Within DFT (LDA), NiPt2 (space group Fm-3m) is found to have a softest optical mode frequency at q = 0 (negative if unstable) of 130.6 cm⁻¹. Within DFT-PBEsol, SnZnO2 (space group P-6m2) (remark: doubtful: it includes the strain energy of another functional's geometry) is found to have a ΔEf of -0.92 eV per atom. In4Te2SeS (space group P3m1) was studied in PBE+D3 (remark: doubtful: the gap is so narrow that the bands may be crossed or inverted), where its theoretical energy band gap equals 0.12 eV. Experiment gives HgAs2O6 (P-31m) a volume of 11.28 Å³/atom (293 K, diffraction). HgAs2O6 (space group P-31m) was studied in DFT-PBE, where its average volume per atom equals 12.1 Å3/atom. Cd2STe (space group P-4m2) was studied in DFT-PBE (remark: without LO-TO splitting), where its top zone-centre optical mode equals 218 cm⁻¹. Measurements on HfSiO4 (I41/amd) find a volume of 10.73 Å³/atom (diffraction). Within PET-OMAD-S (machine-learned potential), scheelite-type HfSiO4 is found to have an average volume per atom of 9.6 Å3/atom. Fe8Co7Pd (space group P4/mmm) was studied in EAM (force field), where its C44 equals 122.4 GPa, its Hill-averaged Poisson ratio equals 0.345, its vL (polycrystal) equals 5.574 km s⁻¹, its transverse wave speed cT in a polycrystalline solid equals 2.714 km s⁻¹ and its θD from elastic constants equals 401.2 K. SnPb3Se2Te2 (space group Pm) was studied in DFT-PBEsol, where its ΔEf equals -0.41 eV per atom. Within PET-OMAD-S (machine-learned potential), NbWO4 (space group Cmmm) (+0.75% uniaxial strain along [100]) is found to have an average volume per atom of 11.4 Å3/atom. SnHf5N8 (space group R-3m) (biaxially strained by -3% in the (0001) plane, cell otherwise fixed) was studied in DFT-PBE, where its hole conductivity effective mass (directional harmonic mean) equals 0.620 m_0, its strain energy per atom equals 40.54 meV per atom and its mean in-plane normal stress in the tension-positive convention equals -16.99 GPa. ordered In0.75Ga0.25P (space group P-43m) ((111) in-plane biaxial strain of -1.2%) was studied in SevenNet-l3i5 (machine-learned potential), where its average volume per atom equals 24.5 Å3/atom. GaB2As3 (space group Imm2) ((001) in-plane biaxial strain of +1%) was studied in DFT-PBE, where its average volume per atom equals 17.0 Å3/atom. Cd3ZnTe4 (space group P3m1) was studied in DFT-PBEsol, where its ΔEf equals -0.37 eV per atom. NbSiC2 (space group P3m1) was studied in DFT-PBEsol, where its mass density equals 4.975 g cm⁻³, its ⟨dNN⟩ equals 1.962 angstrom, its a-axis length equals 3.199 angstrom and its ⟨dNN⟩ (Nb site, 4-fold coordination) equals 2.058 angstrom. Ta2W2SSe7 (space group P3m1) was studied in hybrid DFT (HSE06), where its theoretical energy band gap equals 0.00 eV. SiC (space group P63/mmc) was studied in PW91 (remark: doubtful: it includes the strain energy of another functional's geometry), where its total-energy difference E − E_R3m equals 832.2 meV per atom. Within DFT-PBEsol, ordered Sn0.125Si0.875 (space group P3m1) ((0001) in-plane biaxial strain of +2%) is found to have an average volume per atom of 22.3 Å3/atom. MgSn6O7 (space group C2/m) (on the lattice of MgZn6O7) was studied in DFT (LDA), where its average DOS within approximately ±0.4 eV of the Fermi level equals 0.235 states/eV per atom. Within DFT-PBEsol, AlB2-type NbB2 (pressurized to 10 GPa) is found to have an average DOS within approximately ±0.2 eV of the Fermi level of 0.327 states/eV per atom and a mean Fermi velocity ⟨vF⟩ of 8.453 10⁵ m/s. Within revPBE, B2 AlRu (remark: without LO-TO splitting) is found to have a top zone-centre optical mode of 311 cm⁻¹. HfSnS4 (space group P3m1) (+1.5% shear deformation between [1-100] and [11-20]) was studied in rev-vdW-DF2, where its hole conductivity effective mass (directional harmonic mean) equals 0.847 m_0, its strain energy per atom equals 0.812 meV per atom and its σ_shear equals 0.774 GPa. An ultrathin sheet of CrCl3 (in-plane εxx = εyy = +2%) was studied in MACE-MPA-0 (machine-learned potential), where its softest optical mode frequency at q = 0 (negative if unstable) equals 95.13 cm⁻¹. Janus SnSSe (space group P3m1) (+0.5% biaxial strain in the (0001) plane) was studied in PBE+D3(BJ), where its average volume per atom equals 24.2 Å3/atom. Within DFT-PBE, HgSiBi2 (space group P3m1) (pressurized to 3 GPa) is found to have a theoretical energy band gap of 0.00 eV.